DFT results

Formula	Space group	System	Functional	Remark	Calculated E_gap [eV]	lab value
SrPtO₃	#63	-	DD-r²SCANH	-	2.82	-
KHfO₃	#12	-	HSE06	-	5.52	-
Ta₃VPt₄	#139	-	HISS	-	0.00	-
MgHg₃Te₄	#121	-	HSE12	-	0.97	-
MgCdTe₂	#115	P = 1 GPa	M05	-	3.48	-
tetragonal Fe₂B	#140	-	TM	-	0.00	band gap = 0 eV (a metal, no gap)
Na₂YScSeS₃	#6	-	HSE06	-	2.76	-
Al₇P₂As₃Bi₂	#160	-	HSE06	-	0.39	-
RbNa₂P	#225	-	HSE06	-	1.58	-
LiCuIn₂Te₂Se₂	#42	-	HSE06	-	0.97	-
Mg₃Sc	#194	-	HSE06	-	0.00	-
CuFePtNi₃	#99	-	PBEsol+DMFT	-	0.00	-
Cu₂SO	#69	-	r2SCAN	-	0.00	-
La2PtCu	Amm2	-3.6% biaxial strain in the (100) plane, other dimensions held	mBEEF	-	0.00	-
BiAlSe₃	#160	-	LDA	-	0.73	-
NaAg₃TiS₄	#215	-	evGW0@PBEsol	-	2.37	-
LaScGa2	Fm-3m	-	vdW-DF3-opt1	-	0.00	-
Pd2Tl3	P-3m1	-2.4% biaxial strain in the (10-10) plane, other dimensions held	HSE06	-	0.00	-
ZrSeTe	C2/m	-1.6% uniaxial strain along [100]	rVV10	-	0.00	-
Ta₂NbV₃Mn₆	#65	(010) in-plane biaxial strain of +1%	r2SCAN	-	0.00	-
Rb₂PdH₆	#225	uniaxial strain ε = -1.6% along [110]	PBEsol+DMFT	-	3.35	-
Sr₄Ir₄AlCdSi₂	#107	-	r2SCAN	-	0.00	-
Mo₂N	#166	P = 4 GPa	HSE06	-	0.00	Mo2N (phase not stated) at ambient pressure: band gap = 0 eV (a metal, no gap)
PdIn₆	#123	-	PBEsol	-	0.00	-
Ti	Im-3m	-	PBEsol+DMFT	-	0.00	band gap = 0 eV (β (bcc), metallic, no gap)
HfZr₃Cl₈	#160	-	HSE06+D3	-	1.43	-
TaO₂F	#74	-	rev-vdW-DF2	-	2.54	TaO2F (perovskite-type with empty A site, Pm-3m): band gap = 4.1 eV (powder, diffuse reflectance)
BaGa2H6	R3m	-	HSE06+D3(BJ)	-	3.38	-
Ag₃NbSe₂Te₂	#35	-	DD-r²SCANH	-	2.03	-
HfIrCu	Cmcm	+0.8% biaxial strain in the (010) plane	HSE12+SOC	-	0.00	-
Nb₂SnS₆	#164	-	PBEsol+DMFT	-	0.00	-
MgV2O6	C2/m	-2.4% uniaxial strain along [100]	PBEsol	doubtful: a label or description may not fit the structure that was computed	2.64	-